Relaxed structures from a DFT study of interstitial N in Bi2Se3 (R-3m)

They can include metastable forms and reference structures, such as a clean host or a free molecule. Learned potentials proposed many of the starting structures, and made any amorphous part.

A periodic cell (Bi38NSe57, charge +2, atomic moments summing to 0.7 μB), relaxed in r2SCAN+rVV10:
96
Lattice="-4.1447 9.5717 -9.76 -14.5063 3.5894 0 -4.1447 11.9646 9.76" pbc="T T T"
Bi -16.578 11.992 -7.831
Bi -12.428 11.956 -7.818
Bi -8.282 11.979 -7.819
Se -4.143 7.195 -6.27
Se -14.517 10.786 -6.269
Se -10.353 10.778 -6.266
Se -6.199 10.777 -6.277
Se -16.529 14.415 -6.3
Se -12.442 14.363 -6.294
Se -8.299 14.352 -6.25
Se -12.54 16.815 -3.602
Se -10.363 5.986 -3.532
Se -6.196 5.981 -3.527
Se -16.573 9.579 -3.506
Se -12.43 9.582 -3.521
Se -8.263 9.559 -3.542
Se -4.114 9.585 -3.505
Se -14.514 13.169 -3.486
Se -10.342 13.164 -3.509
Se -6.203 13.161 -3.493
Se -8.287 16.751 -3.487
Se -16.682 16.743 -3.402
Bi -8.283 4.792 -1.997
Bi -14.495 8.362 -1.971
Bi -10.36 8.379 -1.986
Bi -6.21 8.35 -1.977
Bi -8.287 11.933 -1.99
Bi -16.615 11.981 -1.992
Bi -12.405 11.98 -1.965
Bi -6.199 15.583 -1.954
Bi -4.13 4.789 -1.934
Bi -14.571 15.524 -1.864
Bi -10.252 15.51 -1.872
Bi -18.712 15.562 -1.867
Bi -16.613 19.181 -1.857
Bi -12.442 19.234 -1.893
Bi -8.298 19.169 -1.933
Se -8.257 7.18 -0.052
Se -8.363 14.398 -0.09
Se -14.498 3.603 -0.016
Se -10.35 3.613 -0.015
Se -6.218 3.622 0.008
Se -2.068 3.615 -0.003
Se -12.415 7.198 -0.025
Se -4.131 7.195 0.009
Se -6.263 10.749 0.017
Se -10.36 10.767 -0.026
Se -16.574 14.361 -0.001
Se -12.458 14.372 -0.021
Se -18.702 17.946 0.015
Se -10.386 17.947 -0.026
Se -14.532 17.952 0.005
Se -12.439 21.542 -0.015
Se -20.734 21.561 -0.009
Se -16.603 21.553 0.012
Se -14.416 10.731 0.089
Bi -10.301 5.951 1.807
Bi -8.269 9.531 1.829
Bi -12.53 9.625 1.793
Bi -14.49 5.992 1.925
Bi -6.211 5.975 1.926
Bi -10.399 13.153 1.942
Bi -16.591 16.786 1.941
Bi -12.442 16.764 1.935
Bi -8.311 16.783 1.942
Bi -18.678 20.366 1.943
Bi -10.355 20.354 1.931
Bi -16.61 9.566 1.956
Bi -4.155 9.556 1.951
Bi -6.231 13.143 2.005
Bi -14.524 13.212 1.975
Bi -14.516 20.345 1.95
N -9.931 8.11 2.88
Se -14.489 8.396 3.466
Se -6.23 8.391 3.471
Se -8.345 11.922 3.476
Se -16.599 11.98 3.507
Se -12.454 11.958 3.477
Se -18.691 15.576 3.506
Se -14.528 15.589 3.511
Se -10.377 15.559 3.483
Se -6.255 15.565 3.493
Se -16.596 19.163 3.496
Se -12.428 19.154 3.484
Se -10.198 8.174 4.588
Se -12.437 14.358 6.247
Se -18.655 17.96 6.241
Se -14.5 10.79 6.262
Se -10.405 10.839 6.33
Se -6.242 10.8 6.274
Se -16.593 14.371 6.252
Se -8.301 14.368 6.272
Bi -14.518 13.168 7.804
Bi -6.214 13.19 7.826
Bi -16.581 16.76 7.793
Bi -10.374 13.234 7.86

A periodic cell (Bi38NSe57, charge +1, atomic moments summing to 1.4 μB), relaxed in r2SCAN+rVV10 with forces of up to 0.21 eV/Å left:
96
Lattice="-4.1447 9.5717 -9.76 -14.5063 3.5894 0 -4.1447 11.9646 9.76" pbc="T T T"
Bi -16.578 11.942 -7.84
Bi -12.429 11.936 -7.831
Bi -8.285 11.963 -7.836
Se -4.134 7.172 -6.28
Se -6.224 10.739 -6.276
Se -14.503 10.752 -6.295
Se -10.347 10.755 -6.298
Se -16.569 14.326 -6.293
Se -12.404 14.323 -6.277
Se -8.274 14.359 -6.294
Se -10.366 5.982 -3.464
Se -6.205 5.976 -3.462
Se -16.57 9.566 -3.474
Se -12.429 9.571 -3.469
Se -8.271 9.561 -3.47
Se -4.135 9.562 -3.459
Se -10.342 13.143 -3.484
Se -14.51 13.157 -3.492
Se -6.237 13.155 -3.476
Se -16.618 16.766 -3.49
Se -12.423 16.767 -3.505
Se -8.26 16.758 -3.512
Bi -14.511 15.579 -1.99
Bi -10.343 15.571 -1.995
Bi -8.273 4.793 -1.919
Bi -4.129 4.778 -1.915
Bi -14.507 8.39 -1.93
Bi -10.334 8.388 -1.93
Bi -6.195 8.362 -1.906
Bi -8.282 11.944 -1.922
Bi -16.558 11.96 -1.93
Bi -12.427 11.968 -1.942
Bi -6.226 15.548 -1.912
Bi -18.671 15.562 -1.943
Bi -16.579 19.124 -1.882
Bi -12.389 19.132 -1.891
Bi -8.281 19.142 -1.945
Se -12.445 14.423 -0.082
Se -10.351 3.551 -0.019
Se -6.21 3.586 0.004
Se -2.061 3.58 0.001
Se -12.422 7.178 0.045
Se -8.285 7.161 -0.007
Se -4.125 7.173 0.014
Se -6.204 10.75 0.018
Se -14.475 10.772 0.017
Se -10.389 10.766 0.014
Se -16.585 14.382 -0.023
Se -8.277 14.371 -0.023
Se -18.673 17.929 0.007
Se -14.516 17.934 -0.006
Se -10.335 17.934 -0.008
Se -20.722 21.531 -0.012
Se -16.583 21.526 0.001
Se -12.418 21.527 0.008
Se -8.286 21.501 -0.019
Bi -14.516 13.267 1.788
Bi -10.369 13.281 1.765
Bi -14.539 5.896 1.923
Bi -10.324 5.899 1.929
Bi -6.211 5.981 1.928
Bi -12.441 9.35 1.873
Bi -16.563 9.564 1.916
Bi -8.305 9.572 1.911
Bi -4.136 9.555 1.948
Bi -16.605 16.769 1.933
Bi -12.444 16.778 1.927
Bi -8.274 16.762 1.942
Bi -18.668 20.323 1.926
Bi -14.512 20.33 1.92
Bi -10.36 20.322 1.92
Bi -6.247 13.13 1.959
N -12.434 12.627 2.737
Se -10.339 8.279 3.448
Se -16.492 11.97 3.445
Se -8.389 11.969 3.437
Se -14.513 15.57 3.45
Se -10.36 15.57 3.446
Se -14.516 8.272 3.454
Se -6.221 8.378 3.467
Se -18.658 15.549 3.485
Se -6.219 15.54 3.486
Se -12.427 19.147 3.471
Se -16.58 19.152 3.475
Se -12.461 11.483 4.065
Se -14.526 10.74 6.299
Se -6.224 10.768 6.283
Se -12.417 14.347 6.298
Se -16.561 14.371 6.272
Se -8.286 14.356 6.296
Se -18.637 17.951 6.297
Se -10.331 10.74 6.354
Bi -14.48 13.157 7.837
Bi -6.204 13.161 7.837
Bi -16.565 16.706 7.799
Bi -10.339 13.169 7.857

A periodic cell (Bi38NSe57, charge +1, atomic moments summing to 1.4 μB), relaxed in r2SCAN+rVV10 with forces of up to 0.22 eV/Å left:
96
Lattice="-4.1447 9.5717 -9.76 -14.5063 3.5894 0 -4.1447 11.9646 9.76" pbc="T T T"
Bi -16.596 11.947 -7.779
Bi -12.433 11.936 -7.783
Bi -8.269 11.955 -7.832
Se -4.168 7.173 -6.252
Se -14.518 10.746 -6.267
Se -10.324 10.756 -6.282
Se -6.195 10.779 -6.298
Se -16.599 14.373 -6.286
Se -12.433 14.358 -6.278
Se -8.31 14.365 -6.316
Se -10.385 6.533 -3.988
Se -16.577 9.565 -3.472
Se -4.158 9.568 -3.471
Se -8.284 9.671 -3.451
Se -14.538 13.194 -3.483
Se -10.369 13.198 -3.463
Se -6.206 13.193 -3.487
Se -8.306 16.748 -3.479
Se -16.584 16.758 -3.469
Se -12.44 16.759 -3.466
Se -6.298 5.975 -3.45
Se -12.445 9.673 -3.445
N -10.358 5.208 -2.842
Bi -4.151 4.798 -1.949
Bi -14.485 8.368 -1.922
Bi -6.233 8.382 -1.919
Bi -16.587 11.96 -1.933
Bi -12.473 12.054 -1.927
Bi -8.253 12.051 -1.925
Bi -18.652 15.554 -1.93
Bi -14.511 15.579 -1.924
Bi -10.367 15.574 -1.915
Bi -6.219 15.57 -1.918
Bi -16.567 19.144 -1.921
Bi -8.312 19.119 -1.936
Bi -12.417 19.151 -1.926
Bi -8.28 4.663 -1.825
Bi -10.354 8.621 -1.844
Se -6.22 3.564 0.009
Se -2.08 3.605 -0.029
Se -12.4 7.169 -0.036
Se -8.331 7.172 -0.036
Se -4.166 7.184 -0.018
Se -14.513 10.78 -0.004
Se -10.374 10.812 -0.018
Se -6.227 10.776 -0.007
Se -16.592 14.359 -0.005
Se -12.447 14.395 0.029
Se -8.3 14.39 0.022
Se -18.664 17.948 -0.014
Se -10.369 17.947 0.025
Se -14.502 17.953 -0.001
Se -20.755 21.545 0.008
Se -16.569 21.538 0.002
Se -12.405 21.542 -0.012
Se -8.3 21.52 0.013
Se -10.35 3.526 0.07
Bi -14.51 6.002 1.91
Bi -10.369 5.976 1.932
Bi -6.244 5.985 1.915
Bi -16.601 9.58 1.898
Bi -12.462 9.559 1.92
Bi -8.292 9.557 1.922
Bi -4.163 9.575 1.914
Bi -14.527 13.152 1.918
Bi -6.232 13.157 1.921
Bi -16.601 16.736 1.902
Bi -12.463 16.753 1.933
Bi -18.697 20.345 1.885
Bi -10.358 20.337 1.919
Bi -14.504 20.351 1.884
Bi -10.38 13.202 1.969
Bi -8.305 16.747 1.951
Se -16.613 19.169 3.403
Se -14.521 8.385 3.461
Se -10.369 8.376 3.46
Se -6.23 8.374 3.464
Se -16.596 11.959 3.458
Se -12.441 11.952 3.464
Se -8.302 11.955 3.462
Se -10.384 15.55 3.501
Se -6.209 15.548 3.471
Se -18.658 15.553 3.464
Se -14.527 15.557 3.47
Se -12.421 19.173 3.471
Se -14.508 10.758 6.289
Se -10.354 10.755 6.283
Se -6.217 10.77 6.273
Se -16.592 14.311 6.31
Se -12.421 14.312 6.307
Se -8.283 14.358 6.275
Se -18.556 17.931 6.31
Bi -14.499 13.12 7.84
Bi -10.329 13.132 7.829
Bi -6.185 13.184 7.797
Bi -16.568 16.606 7.967

A periodic cell (Bi20NSe30, charge +1, atomic moments summing to 1.4 μB), relaxed in r2SCAN+rVV10 with forces of up to 0.27 eV/Å left:
51
Lattice="-10.3616 3.5894 0 -4.1447 -4.7858 -9.76 -6.217 -5.9823 9.76" pbc="T T T"
Bi -12.472 -2.441 -7.819
Bi -8.354 -2.394 -7.814
Se -14.525 -3.606 -6.257
Se -10.401 -3.61 -6.263
Se -6.268 -3.567 -6.256
Se -12.494 -0.033 -6.295
Se -16.643 -4.818 -3.498
Se -12.51 -4.809 -3.521
Se -8.35 -4.808 -3.505
Se -14.571 -1.206 -3.506
Se -10.411 -1.234 -3.486
Se -6.255 -1.227 -3.496
Bi -10.438 -5.959 -1.954
Bi -6.282 -5.999 -1.953
Bi -12.511 -2.42 -1.974
Bi -10.382 1.181 -1.96
Bi -18.702 -6.003 -1.94
Bi -14.565 -5.993 -1.942
Bi -8.332 -2.418 -1.936
Bi -4.211 -2.417 -1.935
Se -8.391 -7.22 -0.079
Se -16.636 -7.208 -0.027
Se -12.496 -7.179 0.001
Se -14.576 -3.579 0.01
Se -10.432 -3.603 -0.024
Se -6.247 -3.63 0.013
Se -12.443 -0.022 0.038
Se -8.297 -0.037 -0.002
Se -4.17 -0.006 0.012
Se -0.032 -0.027 -0.02
Bi -16.737 -4.861 1.812
Bi -8.439 -4.871 1.815
Bi -10.441 -8.407 1.922
Bi -12.534 -4.803 1.919
Bi -6.234 -1.239 1.929
Bi -2.059 -1.168 1.943
Bi -14.344 -1.118 1.855
Bi -10.305 -1.232 1.957
N -6.909 -6.37 2.788
Se -10.445 -6 3.452
Se -14.62 -5.933 3.465
Se -8.271 -2.494 3.478
Se -12.399 -2.376 3.471
Se -4.106 -2.37 3.47
Se -5.785 -5.763 3.997
Se -8.324 -7.215 6.273
Se -14.517 -3.668 6.286
Se -10.411 -3.615 6.276
Se -6.278 -3.589 6.289
Bi -8.34 -4.808 7.843
Bi -12.427 -4.841 7.85

A periodic cell (Bi38NSe57, charge +3), relaxed in r2SCAN+rVV10 with forces of up to 0.24 eV/Å left:
96
Lattice="-4.1447 9.5717 -9.76 -14.5063 3.5894 0 -4.1447 11.9646 9.76" pbc="T T T"
Bi -12.427 11.939 -7.826
Bi -16.583 11.973 -7.837
Bi -8.277 11.973 -7.828
Se -4.138 7.185 -6.286
Se -14.506 10.77 -6.295
Se -10.339 10.763 -6.298
Se -6.192 10.776 -6.308
Se -8.3 14.342 -6.283
Se -16.534 14.402 -6.309
Se -12.442 14.357 -6.32
Se -12.558 16.814 -3.596
Se -10.364 5.984 -3.506
Se -6.193 5.981 -3.494
Se -16.563 9.57 -3.484
Se -12.431 9.581 -3.501
Se -8.257 9.557 -3.514
Se -4.129 9.572 -3.469
Se -14.516 13.161 -3.455
Se -10.339 13.161 -3.479
Se -6.19 13.16 -3.46
Se -16.641 16.733 -3.413
Se -8.263 16.742 -3.449
Bi -12.429 4.798 -1.956
Bi -8.279 4.804 -1.98
Bi -6.216 8.344 -1.956
Bi -14.48 8.358 -1.961
Bi -10.364 8.385 -1.98
Bi -8.283 11.931 -1.979
Bi -16.604 11.969 -1.974
Bi -12.4 11.976 -1.95
Bi -4.108 4.795 -1.922
Bi -18.693 15.549 -1.866
Bi -10.227 15.508 -1.854
Bi -6.173 15.576 -1.933
Bi -8.266 19.162 -1.915
Bi -14.557 15.508 -1.834
Bi -16.581 19.166 -1.837
Bi -12.395 19.235 -1.85
Se -8.355 14.398 -0.094
Se -14.492 3.597 -0.012
Se -6.218 3.594 -0.018
Se -2.058 3.607 -0.005
Se -10.345 3.663 0.039
Se -12.403 7.191 -0.025
Se -8.285 7.184 -0.019
Se -4.134 7.187 0.003
Se -6.255 10.742 0.022
Se -10.353 10.761 -0.025
Se -16.56 14.349 -0.009
Se -12.439 14.359 -0.015
Se -18.668 17.935 0.01
Se -14.508 17.936 0.001
Se -10.37 17.943 -0.021
Se -16.578 21.538 0.008
Se -12.431 21.526 -0.03
Se -20.713 21.558 0.005
Se -14.413 10.725 0.082
Bi -10.324 5.941 1.837
Bi -8.245 9.54 1.803
Bi -12.538 9.611 1.78
Bi -14.496 5.988 1.9
Bi -6.216 5.976 1.915
Bi -4.139 9.544 1.945
Bi -16.615 9.556 1.932
Bi -10.387 13.144 1.93
Bi -12.424 16.75 1.931
Bi -16.567 16.777 1.937
Bi -8.299 16.771 1.937
Bi -14.503 20.324 1.941
Bi -10.35 20.342 1.925
Bi -18.665 20.353 1.928
Bi -6.209 13.143 1.995
Bi -14.508 13.194 1.966
N -9.941 8.152 3.02
Se -14.495 8.393 3.429
Se -6.22 8.38 3.442
Se -8.316 11.916 3.441
Se -12.434 11.95 3.45
Se -16.588 11.965 3.48
Se -18.672 15.566 3.477
Se -14.506 15.578 3.488
Se -10.353 15.551 3.461
Se -6.239 15.556 3.473
Se -12.411 19.145 3.467
Se -16.576 19.151 3.474
Se -10.212 8.254 4.702
Se -14.48 10.803 6.302
Se -10.371 10.811 6.335
Se -6.213 10.786 6.304
Se -16.568 14.362 6.287
Se -12.431 14.369 6.295
Se -8.288 14.37 6.298
Se -18.647 17.953 6.26
Bi -14.501 13.159 7.831
Bi -6.188 13.181 7.836
Bi -10.341 13.258 7.871

A periodic cell (Bi20NSe30, charge +3), relaxed in r2SCAN+rVV10 with forces of up to 0.52 eV/Å left:
51
Lattice="-10.3616 3.5894 0 -4.1447 -4.7858 -9.76 -6.217 -5.9823 9.76" pbc="T T T"
Bi -8.217 -2.454 -7.866
Bi -12.357 -2.404 -7.803
Se -14.416 -3.608 -6.26
Se -10.273 -3.554 -6.26
Se -6.159 -3.616 -6.287
Se -12.385 0.024 -6.298
Se -12.375 -4.826 -3.555
Se -8.256 -4.812 -3.554
Se -16.545 -4.813 -3.541
Se -14.476 -1.201 -3.528
Se -10.265 -1.179 -3.53
Se -6.065 -1.244 -3.474
Bi -10.334 -6.055 -2.042
Bi -14.473 -5.964 -2.006
Bi -6.229 -5.999 -2.042
Bi -12.396 -2.394 -2.042
Bi -18.586 -6 -1.945
Bi -8.293 -2.446 -1.947
Bi -3.972 -2.447 -1.909
Bi -10.264 1.141 -1.943
Se -12.39 -7.246 -0.114
Se -14.462 -3.629 -0.096
Se -10.221 -3.551 -0.135
Se -16.502 -7.188 -0.034
Se -8.228 -7.183 0.019
Se -12.369 -0.045 -0.036
Se -8.232 -0.037 -0.007
Se -4.072 -0.046 0.023
Se -10.311 -10.649 0.08
Se -6.312 -3.687 0.141
Bi -12.413 -4.781 1.452
Bi -10.359 -8.414 1.898
Bi -8.201 -4.763 1.917
Bi -16.613 -4.738 1.884
Bi -10.264 -1.201 1.938
Bi -1.993 -1.255 1.957
Bi -14.448 -1.208 1.954
Bi -6.131 -1.192 1.975
N -10.736 -5.912 3.023
Se -14.287 -5.909 3.302
Se -12.348 -2.552 3.353
Se -6.17 -5.986 3.48
Se -8.231 -2.387 3.485
Se -4.066 -2.435 3.506
Se -11.634 -5.451 4.397
Se -8.259 -7.267 6.239
Se -6.167 -3.669 6.223
Se -10.31 -3.665 6.277
Se -14.42 -3.625 6.301
Bi -8.202 -4.862 7.798
Bi -12.374 -4.778 7.973

A periodic cell (Bi20NSe30, charge +3), relaxed in r2SCAN+rVV10 with forces of up to 0.47 eV/Å left:
51
Lattice="-10.3616 3.5894 0 -4.1447 -4.7858 -9.76 -6.217 -5.9823 9.76" pbc="T T T"
Bi -8.243 -2.489 -7.754
Bi -12.365 -2.426 -7.727
Se -10.311 -3.657 -6.199
Se -6.169 -3.652 -6.19
Se -14.495 -3.598 -6.202
Se -12.364 -0.023 -6.206
Se -12.414 -4.862 -3.471
Se -8.264 -4.834 -3.452
Se -14.466 -1.285 -3.49
Se -10.321 -1.26 -3.46
Se -6.21 -1.249 -3.46
Se -16.623 -4.876 -3.377
Bi -14.474 -6.048 -1.903
Bi -10.352 -5.995 -1.904
Bi -6.172 -6.006 -1.917
Bi -8.281 -2.451 -1.917
Bi -12.432 -2.448 -1.944
Bi -4.126 -2.446 -1.947
Bi -10.336 1.151 -1.946
Bi -18.627 -5.859 -1.525
Se -12.267 0.034 -0.104
Se -4.233 -0.025 -0.081
Se -12.402 -7.261 0.029
Se -14.454 -3.657 0
Se -6.173 -3.661 0.03
Se -16.529 -7.255 0.087
Se -8.239 -7.214 0.063
Se -10.316 -3.657 0.112
Se -8.353 -0.071 0.128
Se -10.362 3.527 0.055
Bi -14.492 -1.239 1.82
Bi -12.448 -4.984 1.908
Bi -10.241 -1.125 1.931
Bi -10.329 -8.445 2.028
Bi -16.499 -4.929 1.958
Bi -8.382 -4.7 2
Bi -6.156 -1.241 1.975
Bi -2.015 -1.239 2.013
Se -6.11 -6.031 3.445
Se -14.474 -6.084 3.546
Se -10.339 -6.023 3.531
Se -12.508 -2.587 3.522
Se -4.111 -2.476 3.486
Se -8.27 -2.38 3.545
Se -14.384 -2.498 5.337
Se -8.238 -7.24 6.28
Se -10.366 -3.678 6.29
Se -6.123 -3.655 6.39
N -14.411 -3.638 6.59
Bi -12.347 -4.846 7.816
Bi -8.228 -4.858 7.854

A periodic cell (Bi20NSe30, charge +2, atomic moments summing to 0.7 μB), relaxed in r2SCAN+rVV10 with forces of up to 0.36 eV/Å left:
51
Lattice="-10.3616 3.5894 0 -4.1447 -4.7858 -9.76 -6.217 -5.9823 9.76" pbc="T T T"
Bi -12.462 -2.358 -7.836
Bi -8.348 -2.389 -7.842
Se -14.512 -3.556 -6.265
Se -10.36 -3.556 -6.287
Se -6.255 -3.581 -6.27
Se -12.435 0.02 -6.263
Se -7.801 -4.976 -4.272
Se -16.569 -4.791 -3.463
Se -12.466 -4.779 -3.473
Se -6.272 -1.263 -3.462
Se -14.488 -1.235 -3.455
Se -10.369 -1.162 -3.489
N -8.779 -4.451 -2.943
Bi -14.527 -6.045 -1.965
Bi -10.384 1.239 -1.951
Bi -18.688 -5.966 -1.936
Bi -10.452 -5.906 -1.856
Bi -12.39 -2.366 -1.938
Bi -4.153 -2.367 -1.917
Bi -6.034 -6.067 -1.825
Bi -8.362 -2.331 -1.829
Se -12.377 -7.127 -0.052
Se -14.551 -3.583 -0.062
Se -10.371 -10.741 0.018
Se -16.597 -7.179 0.002
Se -8.352 -7.18 0.042
Se -10.382 -3.578 0.04
Se -6.245 -3.596 0.012
Se -12.438 0.008 0.02
Se -8.301 -0.011 -0.001
Se -4.138 0.015 -0.025
Bi -10.292 -8.325 1.907
Bi -14.498 -1.239 1.93
Bi -6.226 -1.186 1.907
Bi -2.064 -1.213 1.874
Bi -16.589 -4.779 1.958
Bi -12.388 -4.795 2.018
Bi -8.256 -4.744 1.974
Bi -10.365 -1.171 1.976
Se -14.519 -5.976 3.482
Se -10.368 -5.964 3.522
Se -6.206 -5.959 3.518
Se -12.438 -2.384 3.516
Se -4.153 -2.427 3.458
Se -8.266 -2.346 3.503
Se -10.38 -3.628 6.231
Se -8.317 -7.184 6.26
Se -14.532 -3.581 6.26
Se -6.215 -3.507 6.292
Bi -12.461 -4.791 7.793
Bi -8.299 -4.769 7.797

A periodic cell (Bi20NSe30, charge +2, atomic moments summing to 0.7 μB), relaxed in r2SCAN+rVV10 with forces of up to 0.18 eV/Å left:
51
Lattice="-10.3616 3.5894 0 -4.1447 -4.7858 -9.76 -6.217 -5.9823 9.76" pbc="T T T"
Bi -12.397 -2.596 -7.891
Bi -8.275 -2.338 -7.856
Se -14.474 -3.641 -6.303
Se -10.289 -3.613 -6.293
Se -6.135 -3.503 -6.285
Se -12.451 -0.572 -5.446
Se -14.3 -1.033 -3.684
Se -16.56 -4.802 -3.522
Se -8.264 -4.75 -3.519
Se -12.436 -4.732 -3.503
Se -6.196 -1.178 -3.48
Se -10.238 -1.224 -3.372
Bi -18.646 -5.986 -1.986
Bi -10.387 -5.953 -1.997
Bi -6.253 -6.03 -1.993
Bi -14.499 -5.984 -1.945
Bi -8.16 -2.466 -1.881
Bi -12.321 -2.36 -1.908
Bi -4.06 -2.269 -1.93
Bi -10.326 1.285 -1.871
Se -8.15 -7.073 -0.153
Se -20.649 -7.143 0.009
Se -16.549 -7.149 0.011
Se -12.387 -7.115 -0.011
Se -10.37 -3.584 -0.028
Se -6.126 -3.601 -0.006
Se -12.397 0.033 0.019
Se -4.101 0.007 -0.008
Se -14.596 -3.598 0.054
Se -8.24 0.052 0.071
Bi -16.515 -4.685 1.845
Bi -12.432 -4.756 1.945
Bi -8.221 -4.714 1.941
Bi -10.357 -1.245 1.944
Bi -6.121 -1.234 1.939
Bi -2.006 -1.166 1.908
Bi -10.389 -8.253 1.962
Bi -14.439 -1.153 1.967
N -18.843 -5.257 3.188
Se -14.531 -5.955 3.475
Se -10.353 -5.898 3.479
Se -6.181 -5.931 3.462
Se -12.405 -2.382 3.522
Se -8.233 -2.366 3.495
Se -4.048 -2.349 3.506
Se -6.2 -3.582 6.235
Se -8.216 -7.104 6.282
Se -14.492 -3.601 6.253
Se -10.325 -3.581 6.264
Bi -12.395 -4.746 7.805
Bi -8.237 -4.73 7.847

A periodic cell (Bi20NSe30, charge +3), relaxed in HSE06 with forces of up to 0.41 eV/Å left:
51
Lattice="-10.3616 3.5894 0 -4.1447 -4.7858 -9.76 -6.217 -5.9823 9.76" pbc="T T T"
Bi -12.394 -2.38 -7.866
Bi -8.226 -2.385 -7.854
Se -12.378 0.018 -6.363
Se -10.307 -3.574 -6.347
Se -14.449 -3.532 -6.286
Se -6.15 -3.536 -6.314
Se -16.574 -4.797 -3.519
Se -8.276 -4.776 -3.531
Se -12.392 -4.749 -3.507
Se -14.481 -1.213 -3.528
Se -10.353 -1.161 -3.508
Se -6.168 -1.17 -3.509
Bi -6.225 -6.002 -2.02
Bi -14.478 -5.944 -1.988
Bi -12.473 -2.37 -2.016
Bi -8.285 -2.356 -2.037
Bi -10.214 1.2 -1.953
Bi -18.61 -5.913 -1.904
Bi -10.331 -5.871 -1.936
Bi -4.241 -2.458 -1.932
Se -6.076 -3.489 -0.201
Se -12.398 -7.159 -0.061
Se -8.229 -7.172 -0.068
Se -8.303 0.039 -0.087
Se -4.08 0.018 -0.086
Se -20.689 -7.155 -0.03
Se -16.54 -7.115 -0.01
Se -14.465 -3.549 -0.044
Se -10.211 -3.556 0.056
Se -12.49 -0.04 0.084
Bi -16.577 -4.842 1.801
Bi -8.393 -4.76 1.834
Bi -14.359 -1.142 1.775
Bi -10.317 -8.392 1.872
Bi -12.471 -4.738 1.883
Bi -6.136 -1.158 1.909
Bi -1.977 -1.16 1.947
Bi -10.288 -1.147 1.946
N -6.408 -6.247 3.009
Se -14.474 -5.956 3.404
Se -10.317 -5.908 3.375
Se -8.216 -2.399 3.405
Se -4.1 -2.351 3.395
Se -12.42 -2.341 3.409
Se -6.212 -6.036 4.642
Se -8.013 -6.987 6
Se -14.437 -3.649 6.292
Se -10.324 -3.573 6.29
Se -6.157 -3.447 6.308
Bi -12.286 -4.846 7.865
Bi -8.216 -4.642 7.851

A periodic cell (Bi20NSe30, charge +2, net moment 1 μB), relaxed in HSE06 with forces of up to 0.17 eV/Å left:
51
Lattice="-10.3616 3.5894 0 -4.1447 -4.7858 -9.76 -6.217 -5.9823 9.76" pbc="T T T"
Bi -8.412 -2.309 -8.016
Bi -12.446 -2.408 -7.871
N -5.752 -3.855 -6.894
Se -14.507 -3.586 -6.359
Se -10.362 -3.562 -6.39
Se -12.424 0.027 -6.38
Se -6.045 -3.797 -5.206
Se -14.681 -1.125 -3.691
Se -16.585 -4.786 -3.515
Se -12.404 -4.803 -3.508
Se -10.352 -1.23 -3.491
Se -6.247 -1.119 -3.483
Se -8.374 -4.795 -3.432
Bi -18.699 -5.963 -2.08
Bi -14.489 -5.955 -2.001
Bi -4.172 -2.303 -1.961
Bi -10.375 1.192 -2.004
Bi -10.408 -6.043 -1.942
Bi -6.292 -5.998 -1.935
Bi -12.312 -2.476 -1.917
Bi -8.288 -2.346 -1.916
Se -8.305 -7.187 -0.052
Se -6.236 -3.594 -0.053
Se -14.528 -3.546 -0.068
Se -10.473 -3.532 -0.147
Se -12.449 0.039 -0.065
Se -8.311 0.024 -0.062
Se -4.133 0.001 -0.091
Se -12.448 -7.19 -0.049
Se -16.475 -7.192 0.063
Bi -10.322 -8.443 1.792
Bi -1.991 -1.21 1.767
Bi -12.469 -4.797 1.893
Bi -8.269 -4.8 1.924
Bi -16.572 -4.724 1.89
Bi -14.482 -1.155 1.863
Bi -10.364 -1.185 1.893
Bi -6.208 -1.198 1.867
Se -14.538 -5.97 3.396
Se -10.389 -6.003 3.364
Se -6.241 -5.915 3.428
Se -12.441 -2.376 3.399
Se -8.286 -2.378 3.402
Se -4.097 -2.322 3.367
Se -8.333 -7.178 6.238
Se -14.522 -3.59 6.221
Se -10.374 -3.576 6.237
Se -6.202 -3.607 6.202
Bi -8.327 -4.786 7.757
Bi -12.451 -4.735 7.782
Se -16.548 -2.39 9.661

A periodic cell (Bi20NSe30, charge +1, net moment 2 μB), relaxed in HSE06 with forces of up to 0.32 eV/Å left:
51
Lattice="-10.3616 3.5894 0 -4.1447 -4.7858 -9.76 -6.217 -5.9823 9.76" pbc="T T T"
Bi -12.399 -2.366 -7.841
Bi -8.228 -2.358 -7.839
Se -12.359 0.074 -6.383
Se -14.453 -3.558 -6.312
Se -6.16 -3.552 -6.33
Se -10.313 -3.547 -6.334
Se -16.563 -4.786 -3.492
Se -12.402 -4.767 -3.508
Se -8.261 -4.755 -3.494
Se -14.455 -1.172 -3.496
Se -10.327 -1.166 -3.48
Se -6.158 -1.142 -3.46
Bi -14.465 -5.966 -1.978
Bi -6.192 -5.965 -2.003
Bi -10.341 -5.93 -1.965
Bi -12.407 -2.364 -2.002
Bi -8.266 -2.348 -1.975
Bi -18.619 -5.95 -1.937
Bi -4.114 -2.382 -1.925
Bi -10.315 1.21 -1.889
Se -8.254 -7.161 -0.076
Se -14.434 -3.569 -0.071
Se -6.172 -3.545 -0.072
Se -20.695 -7.172 -0.013
Se -16.532 -7.068 0.012
Se -12.403 -7.144 -0.04
Se -10.271 -3.569 -0.022
Se -12.439 -0.015 0.008
Se -8.271 0.017 -0.006
Se -4.092 0.028 -0.004
Bi -16.523 -4.759 1.743
Bi -8.224 -4.761 1.746
Bi -14.485 -1.185 1.758
Bi -10.32 -8.353 1.896
Bi -12.377 -4.774 1.907
Bi -10.309 -1.185 1.928
Bi -6.173 -1.171 1.918
Bi -2.029 -1.189 1.924
N -6.182 -5.897 2.595
Se -14.475 -5.907 3.391
Se -10.254 -5.94 3.378
Se -12.444 -2.364 3.386
Se -8.227 -2.41 3.402
Se -4.123 -2.406 3.396
Se -6.191 -6.074 4.348
Se -8.264 -7.162 6.341
Se -10.35 -3.605 6.317
Se -6.193 -3.564 6.309
Se -14.457 -3.62 6.35
Bi -12.369 -4.811 7.865
Bi -8.261 -4.743 7.872
